NbMo₂CrN₂ (No. 99), (001) in-plane biaxial strain of +3%, no out-of-plane cell relaxation by DFT-PBEsol => density of states within about 0.2 eV of the Fermi level 0.458 states/eV per atom, spin polarisation near the Fermi level 9.06 %, largest spin moment on one atom 2.285 μB, magnetocrystalline anisotropy (positive for an easy axis) 0.042 meV/atom, magnetocrystalline anisotropy per volume (positive for an easy axis) 0.544 MJ/m³, orbital moment of the most magnetic element -0.046 μB
FeWS₂Se₂ (No. 12) by r2SCAN+rVV10 => density of states within about 0.2 eV of the Fermi level 0.496 states/eV per atom, spin polarisation near the Fermi level -0.58 %, largest spin moment on one atom 3.063 μB
A15 Nb3Sn (Pm-3n), +0.8% uniaxial strain along [001] by HISS => density of states within about 0.2 eV of the Fermi level 0.924 states/eV per atom, energy relative to the unstrained cell -2.928 meV/atom, uniaxial stress, positive in tension -0.775 GPa
Ga (No. 205) by DFT (LDA) (remark: doubtful) => density of states within about 0.2 eV of the Fermi level 0.358 states/eV per atom
Hf₃CrN₄ (No. 166) by DFT (LDA) => density of states within about 0.2 eV of the Fermi level 0.272 states/eV per atom, spin polarisation near the Fermi level -28.10 %, largest spin moment on one atom 1.694 μB
Ba₂RuCoO₆ (No. 225) by MVS => density of states within about 0.2 eV of the Fermi level 0.469 states/eV per atom, spin polarisation near the Fermi level -29.92 %, largest spin moment on one atom 3.068 μB
CdHg₂ZnTe₄ (No. 160), keeping the PbHg₂ZnTe₄ lattice by DFT (LDA) => density of states within about 0.2 eV of the Fermi level 0.533 states/eV per atom
IrPtAg₂Al₄ (No. 99) by DFT-PBEsol => density of states within about 0.2 eV of the Fermi level 0.298 states/eV per atom
BaSrNiSbO₆ (No. 216), -1% equibiaxial strain in (001) by SCAN+rVV10 => density of states within about 0.2 eV of the Fermi level 0.163 states/eV per atom
Mn₂NiMoO₆ (No. 146), at a pressure of 8 GPa by SOGGA11 => density of states within about 0.2 eV of the Fermi level 0.551 states/eV per atom, spin polarisation near the Fermi level -36.36 %, largest spin moment on one atom 3.846 μB
ScCr₂Ge₂ (No. 139) by optB88-vdW => density of states within about 0.2 eV of the Fermi level 0.531 states/eV per atom, largest spin moment on one atom 2.158 μB
V₂MoSe₄Te₂ (No. 187) by TASK => density of states within about 0.2 eV of the Fermi level 0.281 states/eV per atom, spin polarisation near the Fermi level 38.17 %, largest spin moment on one atom 1.483 μB
TaNbPd (No. 129), (001) in-plane biaxial strain of -4.5%, no out-of-plane cell relaxation by DFT-PBEsol => density of states within about 0.2 eV of the Fermi level 0.668 states/eV per atom, energy relative to the unstrained cell 113.0 meV/atom, mean in-plane stress, positive in tension -26.62 GPa
RbCo₂Se₂ (No. 139), keeping the CsCo₂Se₂ lattice by DFT (LDA) => density of states within about 0.2 eV of the Fermi level 0.903 states/eV per atom, spin polarisation near the Fermi level 31.91 %, largest spin moment on one atom 0.682 μB, magnetocrystalline anisotropy (positive for an easy axis) -0.200 meV/atom, magnetocrystalline anisotropy per volume (positive for an easy axis) -1.598 MJ/m³, orbital moment of the most magnetic element 0.017 μB [measured: unstrained RbCo2Se2 (I4/mmm): ordered moment = 0.59 μB (single crystal, for Co, SQUID-VSM magnetisation)]
CaLa2RhO6 (R-3) by vdW-DF-cx => density of states within about 0.2 eV of the Fermi level 0.548 states/eV per atom, spin polarisation near the Fermi level -79.54 %, largest spin moment on one atom 0.565 μB
PbSiGe2 (Amm2), +0.8% uniaxial strain along [100] by DFT-HSE06 => density of states within about 0.2 eV of the Fermi level 0.036 states/eV per atom
Mo₅Pd (No. 123), keeping the Ta₅Pd lattice by DFT (LDA) => density of states within about 0.2 eV of the Fermi level 1.227 states/eV per atom
V₂MoNi (No. 123), at a pressure of 1.5 GPa by DFT-r2SCAN => density of states within about 0.2 eV of the Fermi level 1.230 states/eV per atom
Ta₄AlW₅ (No. 123), (100) in-plane biaxial strain of +2.4%, no out-of-plane cell relaxation by DFT-r2SCAN => density of states within about 0.2 eV of the Fermi level 0.735 states/eV per atom, energy relative to the unstrained cell 31.30 meV/atom, mean in-plane stress, positive in tension 11.89 GPa
TiP (No. 225) by rev-vdW-DF2 => density of states within about 0.2 eV of the Fermi level 0.657 states/eV per atom, mean Fermi velocity 5.106 10⁵ m/s
AgAu₂Pb (No. 36) by DFT-PBEsol (remark: doubtful) => density of states within about 0.2 eV of the Fermi level 0.369 states/eV per atom
CrMoPt₆ (No. 187) by DFT (LDA) => density of states within about 0.2 eV of the Fermi level 1.235 states/eV per atom, spin polarisation near the Fermi level 28.71 %, largest spin moment on one atom 2.604 μB
NbBAsO (No. 129) by SCAN => density of states within about 0.2 eV of the Fermi level 0.444 states/eV per atom
Ru₆CoNi₃ (No. 99) by SOGGA => density of states within about 0.2 eV of the Fermi level 1.359 states/eV per atom, spin polarisation near the Fermi level -5.31 %, largest spin moment on one atom 0.800 μB
Cu₃Al (No. 221), keeping the Ni₃Al lattice by DFT (LDA) => density of states within about 0.2 eV of the Fermi level 0.272 states/eV per atom, mean Fermi velocity 11.03 10⁵ m/s
In2GaTe2S (P4mm), at 4 GPa by DFT (LDA) => density of states within about 0.2 eV of the Fermi level 0.431 states/eV per atom
α-MoB₂, (112̄0) in-plane biaxial strain of +3%, no out-of-plane cell relaxation by DFT-HSE06 => density of states within about 0.2 eV of the Fermi level 0.434 states/eV per atom, mean Fermi velocity 7.215 10⁵ m/s, energy relative to the unstrained cell 35.34 meV/atom, mean in-plane stress, positive in tension 20.41 GPa
Mn3Cu (Pmmn), -2.25% uniaxial strain along [001] by DFT-r2SCAN (remark: doubtful) => density of states within about 0.2 eV of the Fermi level 0.785 states/eV per atom, spin polarisation near the Fermi level -34.91 %, largest spin moment on one atom 2.853 μB
Ni₂In₃ (No. 164), +2.4% [0001] uniaxial strain by DFT-r2SCAN => density of states within about 0.2 eV of the Fermi level 0.307 states/eV per atom, uniaxial stress, positive in tension 4.037 GPa
Ca2Cd3Cu2 (C2/m), -0.8% biaxial strain in the (001) plane by DFT-PBEsol => density of states within about 0.2 eV of the Fermi level 0.445 states/eV per atom, energy relative to the unstrained cell 0.682 meV/atom, mean in-plane stress, positive in tension -0.642 GPa
MgCdTe₂ (No. 123) by DFT-r2SCAN => density of states within about 0.2 eV of the Fermi level 0.275 states/eV per atom, mean Fermi velocity 3.628 10⁵ m/s, shear modulus (Hill average) 27.33 GPa, Young's modulus (Hill average) 69.77 GPa, elastic constant C11 87.16 GPa, elastic constant C12 34.78 GPa
Sc₄AuAg₂Cd (No. 166), +3% [0001] uniaxial strain by SCAN => density of states within about 0.2 eV of the Fermi level 0.673 states/eV per atom